Calculated properties

Q: What does SevenNet-0 (machine-learned potential) give for a (1 0 0)-oriented surface of GaNbO4 (gallium niobate) (space group No. 119) (film 5.7 angstroms in thickness)?
A: The E_surf is 0.6 J/m^2.

Task: estimate the PBE result for an Al(Si) center (site 1 of 2) in 4H-silicon carbide (space group No. 186) (substituted fraction x = 1/16).
Answer: ΔE_sub 1.6 eV

Task: estimate the PBEsol result for a (0 0 1)-oriented surface of Mg2MnB6 (space group No. 12) (film 18.4 angstroms in thickness).
Answer: workfunction 3.7 eV

Q: What does PBEsol give for a Ba(La) center (site 1 of 3) in Cs3La3Si2I4 (space group No. 9) (substituted fraction x = 1/6) (remark: doubtful: it includes the strain energy of another functional's geometry)?
A: The ΔE_sub is -0.2 eV.

Task: estimate the PBEsol result for a (0 0 1)-oriented surface of rutile ruthenium(IV) oxide (film 6.2 angstroms in thickness).
Answer: workfunction 4.5 eV
As measured, RuO2 (P42/mnm) has a work function of 4.9 eV.

Q: What does r²SCAN give for Al6PAs2Sb3 (space group No. 156)?
A: The calculated largest spacing between adjacent energy levels near the Fermi level is 0.775 eV and the calculated electronic gap between occupied and empty levels is 0.775 eV.

Q: What does PBEsol give for an Al(Si) center (next to 4 Si) in SnSi3 (space group No. 160) (substituted fraction x = 1/21) (remark: doubtful: it includes the strain energy of another functional's geometry)?
A: The ΔE_sub is 0.2 eV.

Task: estimate the PBE result for a (1 0 0)-oriented surface of SnGeO4 (space group No. 31) (film 4.6 angstroms in thickness).
Answer: CBM depth below vacuum 6.5 eV

Q: What does HSE06@PBE give for a nanosheet of 1T-hafnium diselenide (space group No. 164) (4-layer slab)?
A: The calculated energy gap is 1.1 eV.
Experiment gives bulk HfSe2 (P-3m1) a band gap of 1.1 eV.

Q: What does HSE06 give for a (11-20)-oriented surface of ZrSiC2 (space group No. 186) (film 8.3 angstroms in thickness)?
A: The VBM depth below vacuum is 4.1 eV.

Task: estimate the LDA result for a Vac(Cu)⁰ center in Sn3CuO4 (space group No. 99) (simulation box of 32 atoms).
Answer: near-Fermi-level density of states (DOS, window half-width ≈ 0.4 eV) 0.245 states/eV per atom

Task: estimate the MACE-MPA-0 (machine-learned potential) result for ZnCdIn2Al2O8 (space group No. 44).
Answer: polycrystalline shear modulus in the Voigt-Reuss-Hill approximation 61.69 GPa, E_VRH 162.5 GPa, highest Gamma-point phonon wavenumber of the calculated cell 658.8 cm⁻¹, ΔH_mix relative to CdInAlO4 (Imma) and ZnInAlO4 (Imma) 7.975 meV atom⁻¹, Poisson's ratio νH in the Hill approximation 0.317 and aggregate compressional wave velocity VP 6.299 km s⁻¹

Task: estimate the MACE-MPA-0 (machine-learned potential) result for YCo3Ni2 (space group No. 65).
Answer: B0 142 GPa

Task: estimate the PBE result for a (11-20)-oriented film of Bi (bismuth) (around 12 angstroms thick, outermost bismuth swapped out for indium).
Answer: average nearest-neighbor distance 3.093 Å, out-of-plane distance between the outermost atoms 8.577 Å and substituent–host NN distance in the slab 3.096 Å

Task: estimate the HSE06@PBE result for a nanosheet of Sn3S2Se4 (space group No. 12) (1L).
Answer: VBM depth below vacuum 6.5 eV

Task: estimate the PBE result for In2B2AsP3 (space group No. 42).
Answer: near-Fermi-level density of states (DOS, window half-width ≈ 0.4 eV) 0.078 states/eV per atom and ΔH_mix relative to InBAs2 (P-4m2) and InBP2 (P-4m2) 2.964 meV atom⁻¹

Task: estimate the HSE06@PBE result for a sheet of PbSnI4 (space group P2/m) (1 layer).
Answer: CBM depth below vacuum 3.5 eV

Task: estimate the PBE result for Ga6AlInO12 (space group No. 1).
Answer: electron effective mass 0.24 m₀

Q: What does PBE give for a (010) film of Ga2AlP3 (about 12 Å thick ({110} on the underlying cubic axes), with Sb for the outermost P)?
A: The VBM depth below vacuum is 4.3 eV.

Q: What does LDA give for a nanosheet of NaBiCl4 (sodium tetrachlorobismuthate) (space group No. 12) (2-layer slab)?
A: The cleaving energy is 0.2 J/m^2.

Q: What does PBEsol give for the (11-20) surface of MgZnTe2 (space group R3m) (4.4 Å film)?
A: The average nearest-neighbor distance is 2.599 Å, the film thickness (nucleus to nucleus) is 2.868 Å and the shortest interatomic distance is 2.552 Å.

Task: estimate the r²SCAN result for a neutral Ti vacancy in ThTiB4 (space group Cmmm) (24-atom cell).
Answer: average outward relaxation of the first-neighbor shell around the defect 0.037 Å and largest atomic shift in the host crystal 0.149 Å

Q: What does LDA give for a Mn(Si) center (site 2 of 3) in Ge7Si3 (space group No. 160) (11.1% Mn doping) (remark: doubtful: the moment doesn't fit the electron count, so bands are partly filled on this k-mesh)?
A: The calculated electronic gap between occupied and empty levels is 0.000 eV.

Task: estimate the rSCAN result for a nanosheet of AlBN2.
Answer: CBM depth below vacuum 1.7 eV

Task: estimate the HSE06 result for a (10-10)-oriented surface of ScAlN2 (space group No. 166) (film 4.4 angstroms in thickness).
Answer: calculated energy gap 1.0 eV

Task: estimate the PET-OMAD-S (machine-learned potential) result for a (0 1 0)-oriented surface of NbW3Ti2C6 (space group No. 12) (film 9.2 angstroms in thickness).
Answer: E_surf 3.0 J/m^2

Task: estimate the LDA result for a (100)-oriented film of Ni2GeSi (around 9 angstroms thick, outermost germanium swapped out for tin).
Answer: workfunction 4.5 eV

Task: estimate the PBE result for a (1 0 0)-oriented surface of Cs2CuNbSe4 (space group No. 70) (film 7.2 angstroms in thickness).
Answer: workfunction 3.7 eV

Task: estimate the PW91 result for ZnCdMn4S8 (space group No. 216) (remark: doubtful: it includes the strain energy of another functional's geometry).
Answer: E_f -0.6 eV/atom

Task: estimate the PBEsol result for a Sb(Hg) center in HgBa2CuO4 (space group No. 123) (substituted fraction x = 1/4) (remark: doubtful: it includes the strain energy of another functional's geometry).
Answer: ΔE_sub -0.4 eV

Q: What does LDA give for a sheet of 3R-MoS2 (space group R3m) (1 layer)?
A: The calculated Eg^dir is 1.815 eV.

Q: What does PBE give for an In(Pb) center in tetragonal PTO (space group No. 99) (25% In doping)?
A: The calculated largest spacing between adjacent energy levels near the Fermi level is 0.778 eV and the calculated electronic gap between occupied and empty levels is 0.043 eV.